{"compound": "ε-FeSi", "space_group": "P2₁3", "method": "r²SCAN", "shear modulus (Hill average) [GPa]": 167.5, "Young's modulus (Hill average) [GPa]": 409.3, "elastic constant C11 [GPa]": 447.2, "elastic constant C12 [GPa]": 143.9, "elastic constant C44 [GPa]": 179.0, "measured": "shear modulus 116.5 GPa (ultrasonic interferometry with synchrotron X-rays), Young's modulus 310 GPa, C11 316.7 GPa (single crystal, 300 K), C12 113 GPa (single crystal, 300 K), C44 125.2 GPa (single crystal, 300 K)"}
{"compound": "hexagonal AgAu₂Sn", "space_group": "P-6m2", "method": "SevenNet-l3i5 (machine-learned potential)", "shear modulus (Hill average) [GPa]": 7.11, "Young's modulus (Hill average) [GPa]": 20.63, "elastic constant C11 [GPa]": 72.49, "elastic constant C12 [GPa]": 71.48, "elastic constant C13 [GPa]": 59.43, "elastic constant C33 [GPa]": 124.8}
{"compound": "monoclinic Al₂N₅Sc₂Y", "space_group": "Cm", "method": "PET-OMAD-S+D3(BJ) (machine-learned potential)", "shear modulus (Hill average) [GPa]": 141.4, "Young's modulus (Hill average) [GPa]": 344.5, "Poisson's ratio (Hill average)": 0.218, "longitudinal speed of sound in a polycrystal [km/s]": 9.047, "transverse speed of sound in a polycrystal [km/s]": 5.434, "elastic Debye temperature [K]": 817.3}
{"compound": "tetragonal Hf₂Mo₃N₅", "space_group": "I4/mmm", "method": "MACE-MPA-0 (machine-learned potential)", "shear modulus (Hill average) [GPa]": 94.09, "Young's modulus (Hill average) [GPa]": 255.0, "elastic constant C11 [GPa]": 443.5, "elastic constant C12 [GPa]": 295.5, "elastic constant C13 [GPa]": 173.9, "elastic constant C33 [GPa]": 471.3}
{"compound": "C15 Laves phase BaPd₂", "method": "PBE", "shear modulus (Hill average) [GPa]": 25.89, "Young's modulus (Hill average) [GPa]": 69.32, "elastic constant C11 [GPa]": 97.49, "elastic constant C12 [GPa]": 58.85, "elastic constant C44 [GPa]": 31.49, "Poisson's ratio (Hill average)": 0.339}
{"compound": "B2 NiSi", "space_group": "Pm-3m", "method": "MACE-MPA-0 (machine-learned potential)", "shear modulus (Hill average) [GPa]": 16.25, "Young's modulus (Hill average) [GPa]": 47.23, "energy relative to the P213 structure [meV/atom]": 175.4, "Poisson's ratio (Hill average)": 0.453, "measured": "NiSi (Pnma): Young's modulus 132 GPa (average for polycrystalline thin film)"}
{"compound": "ZrSi5N8", "space_group": "I-4", "method": "GFN1-xTB (tight binding)", "remark": "doubtful: the cell is unstable against strain in DFT", "shear modulus (Hill average) [GPa]": 59.33, "Young's modulus (Hill average) [GPa]": 161.6, "elastic constant C11 [GPa]": 249.5, "elastic constant C12 [GPa]": 183.9, "elastic constant C13 [GPa]": 160.9, "elastic constant C33 [GPa]": 241.9}
{"compound": "Sn3Ge2Si", "space_group": "Cm", "method": "GFN1-xTB (tight binding)", "shear modulus (Hill average) [GPa]": 21.24, "Young's modulus (Hill average) [GPa]": 57.57, "Poisson's ratio (Hill average)": 0.355, "Vickers hardness (empirical estimate) [GPa]": 3.208, "longitudinal speed of sound in a polycrystal [km/s]": 4.239, "transverse speed of sound in a polycrystal [km/s]": 2.010}
{"compound": "Ge7C", "space_group": "Pmn21", "method": "PET-OMAD-S (machine-learned potential)", "shear modulus (Hill average) [GPa]": 43.00, "Young's modulus (Hill average) [GPa]": 108.9, "Poisson's ratio (Hill average)": 0.266, "Vickers hardness (empirical estimate) [GPa]": 6.492, "longitudinal speed of sound in a polycrystal [km/s]": 4.964, "transverse speed of sound in a polycrystal [km/s]": 2.801}
{"compound": "HfS2", "space_group": "I-42d", "method": "PBE+D3(BJ)", "shear modulus (Hill average) [GPa]": 8.82, "Young's modulus (Hill average) [GPa]": 22.62, "energy relative to the octahedral (1T) structure [meV/atom]": 394.9, "Poisson's ratio (Hill average)": 0.283, "longitudinal speed of sound in a polycrystal [km/s]": 2.426}
{"compound": "rhombohedral MgO₂Zn", "space_group": "R-3m", "method": "rigid-ion Morse (force field)", "shear modulus (Hill average) [GPa]": 106.7, "Young's modulus (Hill average) [GPa]": 267.1, "energy relative to the Pmn21 structure [meV/atom]": -94.80}
{"compound": "triclinic S₂SeTeZn₄", "space_group": "P1", "system": "ordered P1 structure with 58% unlike-atom pairs", "method": "PET-OMat-S (machine-learned potential)", "shear modulus (Hill average) [GPa]": 27.57, "Young's modulus (Hill average) [GPa]": 71.15, "highest zone-centre vibration of the computed cell [cm⁻¹]": 290.6, "energy relative to the Cm order [meV/atom]": 5.702}